DFT results

MACE-MPA-0 (machine-learned potential) run on Pt2Al (space group Cmc21) finished: ΔHf = -0.69 eV per atom [measured: Pt2Al (Pmma): formation enthalpy = -264 kJ/mol, or -0.9121 eV/atom (quoted from the de Boer 1988 and Pretorius 1991 compilations)]
DFT-LDA run on BiSbS3 (space group Pmn21, #31) (remark: doubtful: it includes the strain energy of another functional's geometry) finished: ΔHf = -0.41 eV per atom
BEEF-vdW run on SrCaAuSb (space group F-43m, #216) finished: ΔHf = -0.94 eV per atom
r2SCAN+SOC run on Mg2SnZn2Te5 (space group Imm2) finished: ΔHf = -0.59 eV per atom
PET-OMat-S (machine-learned potential) run on In2BNAs2 (space group Cm, #8) finished: ΔHf = -0.02 eV per atom
HSE06 hybrid DFT run on Nb2InB2 (space group Cmmm) finished: ΔHf = -0.49 eV per atom
DFT-LDA run on BaTlO6I (space group P312, #149) (remark: doubtful: it includes the strain energy of another functional's geometry) finished: ΔHf = -1.52 eV per atom
DFT-LDA run on Ta2AgF12 (space group P-1) (remark: doubtful: it includes the strain energy of another functional's geometry) finished: ΔHf = -2.96 eV per atom
GGA-PBEsol run on RbNaMgO2 (space group C2/c, #15) finished: ΔHf = -1.77 eV per atom
DFT-LDA run on Ga2TeS (space group P63mc) finished: ΔHf = -0.45 eV per atom
HSE06 hybrid DFT run on ordered MoGe0.25Sn0.75 (space group P-6m2, #187) finished: ΔHf = 0.33 eV per atom
PET-MAD-S 1.6 (machine-learned potential) run on Cs5CuSbAs (space group R3m, #160) finished: ΔHf = -0.47 eV per atom
HSE06 hybrid DFT run on LaPtSb (space group P3m1, #156) finished: ΔHf = -1.40 eV per atom
DFT-LDA run on MgScPtCu (space group F-43m, #216) finished: ΔHf = -0.68 eV per atom
LAK run on KLiCdS2 (space group P3m1) (remark: doubtful: it includes the strain energy of another functional's geometry) finished: ΔHf = -1.30 eV per atom
r2SCAN meta-GGA run on Cu3In2ScO6 (space group C2/m, #12) finished: ΔHf = -1.73 eV per atom